Calculated properties

BaGdAuSe3 [Cmcm, No. 63] | r2SCAN meta-GGA (remark: the magnetic order is undecided) | largest atomic moment: 6.98 μB | magnetisation: 0.00 T | lead of parallel spins over the best other order: 0.0 meV per magnetic atom
GdYb4O4 [I4/m] | r2SCAN meta-GGA | largest atomic moment: 7.09 μB | magnetisation: 0.00 T | size of the spin polarisation at Fermi level: 0.0 % | lead of parallel spins over the best other order: -47 meV per magnetic atom
LiRh [Pm-3m] | r2SCAN meta-GGA (remark: the magnetic order is undecided) | largest atomic moment: 0.36 μB | magnetisation: 0.17 T | size of the spin polarisation at Fermi level: 35 % | lead of parallel spins over the best other order: 3.1 meV per magnetic atom
CuNi2(CN)3 [Cmc21, No. 36] | GGA-PBEsol | largest atomic moment: 0.74 μB | magnetisation: 0.24 T | size of the spin polarisation at Fermi level: 97 % | lead of parallel spins over the best other order: 10 meV per magnetic atom
Eu(HF2)F [P4/nmm, No. 129] | r2SCAN meta-GGA (remark: the magnetic order is undecided) | largest atomic moment: 6.80 μB | magnetisation: 1.18 T | lead of parallel spins over the best other order: 0.0 meV per magnetic atom
Mn6WO12 [R-3] | r2SCAN+U | largest atomic moment: 3.39 μB | magnetisation: 1.35 T | lead of parallel spins over the best other order: 9 meV per magnetic atom
MnIrAs [P21/m] | r2SCAN meta-GGA (remark: the magnetic order is undecided) | largest atomic moment: 3.88 μB | magnetisation: 0.00 T | size of the spin polarisation at Fermi level: 0.0 % | lead of parallel spins over the best other order: -2 meV per magnetic atom
SrMnGe [P4/nmm, No. 129] | GGA-PBE | largest atomic moment: 3.49 μB | magnetisation: 0.00 T | size of the spin polarisation at Fermi level: 0.0 % | lead of parallel spins over the best other order: -182 meV per magnetic atom; vs observed: ordered moment 3.29 μB (powder, for Mn, neutron diffraction)
Na5Cr3O8 [C2, No. 5] | r2SCAN+U | largest atomic moment: 2.42 μB | magnetisation: 0.49 T | lead of parallel spins over the best other order: 11 meV per magnetic atom
Heusler Co2NbAl [Fm-3m] | GGA-PBE | largest atomic moment: 1.04 μB | magnetisation: 0.44 T | size of the spin polarisation at Fermi level: 100 % | lead of parallel spins over the best other order: 72 meV per magnetic atom; vs observed: ordered moment 0.67 μB (for Co), saturation moment per atom 0.3375 μB
Gd2Mg3Tl3 [Cmmm, No. 65] | r2SCAN meta-GGA | largest atomic moment: 7.29 μB | magnetisation: 0.00 T | size of the spin polarisation at Fermi level: 0.0 % | lead of parallel spins over the best other order: -32 meV per magnetic atom
Fe4Ni2B3 [I4/mcm, No. 140] | r2SCAN meta-GGA | largest atomic moment: 2.40 μB | magnetisation: 1.45 T | size of the spin polarisation at Fermi level: 55 % | lead of parallel spins over the best other order: 24.1 meV per magnetic atom
Ca2EuMg2 [P42/mnm, No. 136] | GGA-PBE | largest atomic moment: 6.94 μB | magnetisation: 0.00 T | size of the spin polarisation at Fermi level: 0.0 % | lead of parallel spins over the best other order: -10 meV per magnetic atom
Sr3MnAsF5 [R3m] | r2SCAN meta-GGA | largest atomic moment: 3.83 μB | magnetisation: 0.00 T | lead of parallel spins over the best other order: -154 meV per magnetic atom
Eu2O2Br [C2/m, No. 12] | GGA-PBE | largest atomic moment: 6.30 μB | magnetisation: 1.43 T | size of the spin polarisation at Fermi level: 100 % | lead of parallel spins over the best other order: 1 meV per magnetic atom
ScCoSn [Cm, No. 8] | r2SCAN meta-GGA | largest atomic moment: 1.34 μB | magnetisation: 0.00 T | size of the spin polarisation at Fermi level: 0.0 % | lead of parallel spins over the best other order: -26 meV per magnetic atom